In the lab, Cs5P5Se12 (P-4) shows an optical gap of 2.17 eV (approximate, absorption edge).
Task: estimate the PBE0 result for Cs5P5Se12 in P-4.
Answer: computed band gap 3.06 eV

Experiment gives Cs2HgSn3S8 (P212121) a band gap of 2.72 eV (orthorhombic).
Q: What does HSE06, corrected for spin-orbit coupling give for Cs2HgSn3S8 in P212121?
A: The computed band gap is 2.91 eV.

Measurements on GeS2 (phase not stated) find a band gap of 3.4 eV.
Task: estimate the B3LYP result for beta-germanium disulfide in P21/c, no. 14 (at the r2SCAN+rVV10 geometry) (remark: it relaxed far from the starting structure).
Answer: computed band gap 3.79 eV

Experiment gives CsCuZrS3 (Cmcm) a band gap of 1.42 eV (diffuse reflectance).
Q: What does DD-RSH-CAM with spin-orbit coupling give for CsCuZrS3 in Cmcm, no. 63 (at the r²SCAN equilibrium geometry)?
A: The computed band gap is 1.99 eV.